Calculated properties

Formula  Space group  Case  Theory  Remark  top zone-centre optical mode [cm^-1]  experimental value
tetragonal HfO4Sn  No. 141  -  DFT (PBEsol)  without LO-TO splitting  838  -
PbCdSSe  P63mc  -1.5% uniaxial strain along [0001]  DFT (PBE)  without LO-TO splitting  207  -
trigonal HgSeSn2Te2  No. 156  -  DFT (PBE)  without LO-TO splitting  119  -
tetragonal ordered Na0.5Li0.5Cl  No. 123  -  PET-OMat-S (machine-learned potential)  without LO-TO splitting  227  -
wurtzite AlN  P63mc  -1% biaxial strain in the (0001) plane  DFT (PBE)  without LO-TO splitting  716  AlN (F-43m): highest zone-centre phonon = 646 cm⁻¹ (film, infrared spectroscopic ellipsometry)
willemite-II trisilicon tetranitride  -  -1.5% biaxial strain in the (110) plane  DFT (PBEsol)  without LO-TO splitting  955  unstrained Si3N4 (P63/m): highest zone-centre phonon = 1047 cm⁻¹ (Raman)
In2GaSb3  Imm2  +1.2% uniaxial strain along [100]  DFT (PBEsol)  without LO-TO splitting  204  -
rhombohedral AsCd2I  No. 166  -  PET-MAD-S 1.6 (machine-learned potential)  without LO-TO splitting  138  -
orthorhombic AsB4P2Sb  No. 25  -  GFN1-xTB (tight binding)  without LO-TO splitting  743  -
cubic Pd2Si (dipalladium silicide)  No. 225  -  DFT-LDA  without LO-TO splitting  335  -
half-Heusler YPdBi  F-43m  +3% uniaxial strain along [110], other dimensions held  PET-MAD-S 1.6 (machine-learned potential)  without LO-TO splitting  150  -
trigonal dilithium hexafluorozirconate  -  +1% biaxial strain in the (0001) plane  DFT (PBEsol)  without LO-TO splitting  568  -
tetragonal InPdSn4Y2  No. 123  -  PET-OMat-S (machine-learned potential)  without LO-TO splitting  185  -
TiSi  Cmmm  +1.6% biaxial strain in the (010) plane, other dimensions held  DFT (PBEsol)  without LO-TO splitting  339  -
TiN (titanium(III) nitride)  -  +1.5% biaxial strain in the (110) plane, other dimensions held  GFN1-xTB (tight binding)  without LO-TO splitting  263  -
orthorhombic ordered W0.5Mo0.5Te2  No. 51  +1% uniaxial strain along [001]  rVV10  without LO-TO splitting  264  -
La3Pb7  Cmmm  -  PET-MAD-S 1.6 (machine-learned potential)  without LO-TO splitting  107  -
Tl2SbBi  P4/mmm  at 6 GPa  vdW-DF2  without LO-TO splitting  83  -
In2GaP3  Imm2  -1.6% uniaxial strain along [010]  PET-OMAD-S (machine-learned potential)  without LO-TO splitting  361  -
Ni4Hg3Sn3  P2/m  -  DFT-LDA  without LO-TO splitting  215  -
trigonal CTiW  No. 156  -  SevenNet-0 (machine-learned potential)  without LO-TO splitting  630  -
trigonal CPb4Si3  No. 156  -  SevenNet-l3i5 (machine-learned potential)  without LO-TO splitting  444  -
orthorhombic BaO6PbSn2  No. 25  -  MACE-MPA-0+D3(BJ) (machine-learned potential)  without LO-TO splitting  655  -
Ga3PSb2  I-4m2  -  r2SCAN meta-GGA  without LO-TO splitting  323  -
rhombohedral ZnSiN2 (zinc silicon nitride)  No. 160  -3% biaxial strain in the (0001) plane, other dimensions held  DFT (PBE)  without LO-TO splitting  1036  -
high quartz (silicon(IV) oxide)  -  -  DFT (PBEsol)  without LO-TO splitting  1179  SiO2 (P42/mnm): highest zone-centre phonon = 966.2 cm⁻¹ (Raman)
orthorhombic ordered Si0.5Ge0.5  No. 51  -2.4% uniaxial strain along [001]  GFN1-xTB (tight binding)  without LO-TO splitting  441  Si0.5Ge0.5 (diamond-type random alloy, Fd-3m): highest zone-centre phonon = 490 cm⁻¹ (film, 300 K, Raman scattering)
FeSe  -  sheet  PET-OMat-S (machine-learned potential)  without LO-TO splitting  314  -
orthorhombic Ba2O9Sn3Sr  No. 65  -  MACE-MPA-0 (machine-learned potential)  without LO-TO splitting  695  -
Ga2CS  R3m  -1% uniaxial strain along [0001]  DFT (PBE)  without LO-TO splitting  605  -
cubic Al2Ba  No. 227  -  DFT (PBEsol)  without LO-TO splitting  269  -
orthorhombic MgPb  No. 51  -  r2SCAN meta-GGA  without LO-TO splitting  162  -